ordered PbSe0.5S0.5, isolated sheet by PBE (remark: doubtful: the cell and its end members may not have kept one structure) -> ΔE_mix vs. isostructural 2D PbSe and 2D PbS 0.778 meV per atom
ordered Ge0.5Si0.5O2 in Pmn21, (100)-oriented surface, 4.2 Å thin film by PBEsol -> valence band maximum below the vacuum level 7.28 eV
corundum-type In2O3, (0001)-oriented surface, 7.3 Å thin film by PBEsol -> electron affinity (EA) 5.14 eV; vs measured: In2O3 (Ia-3): electron affinity = 4.45 eV
Fe2Ni3 in R-3m, (10-11)-oriented surface, 6.4 Å thin film by PBEsol -> workfunction 4.67 eV
arsenopyrite (FeAsS), (001)-oriented surface, 8.0 Å thin film by PBE (remark: doubtful) -> specific surface energy 1.07 J m-2
ordered Sn0.25Si0.75O2 in C2, In replacing Si (site 1 of 2), on 1 of 6 sublattice sites by PBEsol -> lattice parameter along the a axis 7.433 Å, b lattice parameter 7.384 Å, unit cell dimension c 7.330 Å, mean distance between the dopant and its 4 nearest neighbours 2.013 Å, relative change in volume per atom 7.304 %
Sc2InAl2N5 in Cm, neutral In antisite on the Al site (6-fold site), 30-atom simulation cell by PBE0 -> calculated largest energy gap near the Fermi level 3.773 eV, calculated occupied-unoccupied gap 3.773 eV
Ti2SiGeO8 in Immm, neutral vacant Ti site, 36-atom simulation cell by PBEsol (remark: doubtful: the moment doesn't fit the electron count, so bands are partly filled on this k-mesh) -> total magnetization of the cell 2.855 μB, maximum spin magnetic moment on a single atom 0.547 μB
HfTiNbN3 in Imm2, neutral N vacancy (site 2 of 3), 30-atom cell, from the pure elements by PET-OMat-S (machine-learned potential) -> ΔEf 2.75 eV
AgAl3 in C2/m by PET-OMat-S (machine-learned potential) -> volume per atom 16.9 Å³/atom
Hf2Ni8AsP3 in Amm2 by PBEsol -> volume per atom 12.1 Å³/atom
Cd5HgS3Te3 in P3m1, Sb replacing Te (site 2 of 3), on 1 of 9 sublattice sites by PBE (remark: doubtful: it includes the strain energy of another functional's geometry) -> ΔE_sub 1.49 eV
CaLaCd2 in Fm-3m by r2SCAN -> calculated electronic band gap 0.00 eV
Mg2SSe in P4/mmm, (110) surface, 13.3 Å film by LDA -> electron affinity (EA) 3.40 eV
B2 RuAl, (110)-oriented surface, 10.6 Å thin film by LDA -> average DOS within approximately ±0.2 eV of the Fermi level 0.985 states/eV per atom
AgCuAl2 in Imm2, (100) surface, 7.3 Å film by r2SCAN (remark: doubtful: it includes the strain energy of another functional's geometry) -> specific surface energy 1.03 J m-2
alpha-Ta2C in P-3m1, (10-10) surface, 5.4 Å film by PBE -> workfunction 3.70 eV
Na2SnBi5 in I4/mmm by PBEsol -> ΔEf -0.14 eV per atom
MnCo3 in Pm-3m by vdW-DF-C09 (remark: doubtful) -> volume per atom 10.0 Å³/atom
InAlPAs in R3m by r2SCAN -> lattice parameter along the a axis 4.095 Å, unit cell dimension c 20.02 Å
HfSi2N4 in I-42d by PBE -> ΔEf -1.20 eV per atom
ordered Mg0.5Zn0.5O in Pmn21 by HSE06@PBE -> calculated min. direct gap 3.653 eV; vs measured: Mg0.5Zn0.5O (alloy, P63mc): band gap = 4.5 eV (film)
ordered SnS0.5Se0.5 in P21/m, isolated sheet, 2-layer slab by rev-vdW-DF2 -> electron band mass 0.17 m₀
TiS2 in P-3m1, sheet, 5 layers by PBE+D3(BJ) -> workfunction 5.82 eV